{"formula": "Pb2ZrSnO6", "sg": "P4/mmm, tetragonal", "xc": "SevenNet-l3i5 (machine-learned potential)", "remark": "without LO-TO splitting", "highest phonon wavenumber at q = 0 (without LO–TO splitting) [cm⁻¹]": 760}
{"formula": "CdZnHg2Te4", "sg": "P-42m, tetragonal", "xc": "DFT (LDA)", "remark": "without LO-TO splitting", "highest phonon wavenumber at q = 0 (without LO–TO splitting) [cm⁻¹]": 173}
{"formula": "Se", "sg": "P3121, trigonal", "xc": "PBE+D3(BJ)", "remark": "without LO-TO splitting", "highest phonon wavenumber at q = 0 (without LO–TO splitting) [cm⁻¹]": 203, "measured": "Se (trigonal, P3121): highest zone-centre phonon = 237 cm⁻¹ (A1 Raman)"}
{"formula": "GeSi2", "sg": "C2/m, monoclinic", "case": "+3% (001) biaxial strain, out-of-plane dimension fixed", "xc": "PET-MAD-S 1.6 (machine-learned potential)", "remark": "without LO-TO splitting", "highest phonon wavenumber at q = 0 (without LO–TO splitting) [cm⁻¹]": 464}
{"formula": "SiGe", "sg": "Pm", "case": "-3% uniaxial strain along [001]", "xc": "DFT (PBEsol)", "remark": "without LO-TO splitting", "highest phonon wavenumber at q = 0 (without LO–TO splitting) [cm⁻¹]": 481, "measured": "Si0.5Ge0.5 (diamond-type random alloy, Fd-3m): highest zone-centre phonon = 490 cm⁻¹ (film, 300 K, Raman scattering)"}
{"formula": "InBNAs", "sg": "P-6m2, hexagonal", "xc": "PBE+D3(BJ)", "remark": "without LO-TO splitting", "highest phonon wavenumber at q = 0 (without LO–TO splitting) [cm⁻¹]": 730}
{"formula": "C", "case": "2D sheet, uniaxially strained in-plane by +2%, normal to a shortest lattice vector", "xc": "DFT (PBE)", "remark": "without LO-TO splitting", "highest phonon wavenumber at q = 0 (without LO–TO splitting) [cm⁻¹]": 1524}
{"formula": "CaF2-type NiSi2", "case": "-3% strain along [110], no Poisson relaxation", "xc": "DFT (PBEsol)", "remark": "without LO-TO splitting", "highest phonon wavenumber at q = 0 (without LO–TO splitting) [cm⁻¹]": 364}
{"formula": "InAlO3", "sg": "R-3c, rhombohedral", "xc": "vdW-DF-cx", "remark": "without LO-TO splitting", "highest phonon wavenumber at q = 0 (without LO–TO splitting) [cm⁻¹]": 704}
{"formula": "InGa3O6", "sg": "R3, rhombohedral", "case": "-1.2% [0001] uniaxial strain", "xc": "DFT (PBE)", "remark": "without LO-TO splitting", "highest phonon wavenumber at q = 0 (without LO–TO splitting) [cm⁻¹]": 632}
{"formula": "FeAlO3", "sg": "R32, rhombohedral", "xc": "rigid-ion Morse (force field)", "remark": "without LO-TO splitting", "highest phonon wavenumber at q = 0 (without LO–TO splitting) [cm⁻¹]": 891}
{"formula": "Li5SbO", "sg": "F-43m, cubic", "xc": "DFT (PBEsol)", "remark": "without LO-TO splitting", "highest phonon wavenumber at q = 0 (without LO–TO splitting) [cm⁻¹]": 821}
{"formula": "ZrSiO4", "sg": "F-43m, cubic", "xc": "DFT (PBE)", "remark": "without LO-TO splitting", "highest phonon wavenumber at q = 0 (without LO–TO splitting) [cm⁻¹]": 1034, "measured": "ZrSiO4 (zircon, tetragonal, I41/amd): highest zone-centre phonon = 1008 cm⁻¹ (Raman spectroscopy)"}
{"formula": "Tl2ClBr", "sg": "P4/mmm, tetragonal", "xc": "MACE-MPA-0 (machine-learned potential)", "remark": "without LO-TO splitting", "highest phonon wavenumber at q = 0 (without LO–TO splitting) [cm⁻¹]": 125}
{"formula": "tetragonal PdO", "xc": "DFT (r2SCAN)", "remark": "without LO-TO splitting", "highest phonon wavenumber at q = 0 (without LO–TO splitting) [cm⁻¹]": 605, "measured": "highest zone-centre phonon = 651 cm⁻¹ (single crystal, polarized Raman scattering)"}
{"formula": "Be2SbI", "sg": "P3m1", "xc": "DFT (LDA)", "remark": "doubtful; without LO-TO splitting", "highest phonon wavenumber at q = 0 (without LO–TO splitting) [cm⁻¹]": 635}
{"formula": "hexagonal-diamond Ge", "sg": "P63/mmc", "case": "-1.5% uniaxial strain along [11-20]", "xc": "DFT (r2SCAN)", "remark": "without LO-TO splitting", "highest phonon wavenumber at q = 0 (without LO–TO splitting) [cm⁻¹]": 304, "measured": "unstrained Ge (4-layer polytype, P63/mmc): highest zone-centre phonon = 299 cm⁻¹ (powder, Raman)"}
{"formula": "La2Si2O7", "sg": "Cmc21, orthorhombic", "xc": "SevenNet-l3i5 (machine-learned potential)", "remark": "without LO-TO splitting", "highest phonon wavenumber at q = 0 (without LO–TO splitting) [cm⁻¹]": 912}
{"formula": "GaSc3O6", "sg": "R-3, rhombohedral", "case": "under 3 GPa", "xc": "DFT (PBE)", "remark": "without LO-TO splitting", "highest phonon wavenumber at q = 0 (without LO–TO splitting) [cm⁻¹]": 644}
{"formula": "OsGe", "sg": "P213", "xc": "PET-OMAD-S+D3(BJ) (machine-learned potential)", "remark": "without LO-TO splitting", "highest phonon wavenumber at q = 0 (without LO–TO splitting) [cm⁻¹]": 311}
{"formula": "TiW", "sg": "P21/m, monoclinic", "case": "(001) in-plane biaxial strain of +0.5%", "xc": "DFT (PBEsol)", "remark": "without LO-TO splitting", "highest phonon wavenumber at q = 0 (without LO–TO splitting) [cm⁻¹]": 265}
{"formula": "CdZnS2", "sg": "P3m1, trigonal", "case": "-3% (11-20) biaxial strain, out-of-plane dimension fixed", "xc": "Stillinger-Weber (force field)", "remark": "without LO-TO splitting", "highest phonon wavenumber at q = 0 (without LO–TO splitting) [cm⁻¹]": 497}
{"formula": "GeSi4C5", "sg": "I-4, tetragonal", "xc": "SevenNet-l3i5 (machine-learned potential)", "remark": "without LO-TO splitting", "highest phonon wavenumber at q = 0 (without LO–TO splitting) [cm⁻¹]": 750}
{"formula": "LuSnAlC2", "sg": "P-4m2, tetragonal", "xc": "PET-OMAD-S (machine-learned potential)", "remark": "without LO-TO splitting", "highest phonon wavenumber at q = 0 (without LO–TO splitting) [cm⁻¹]": 454}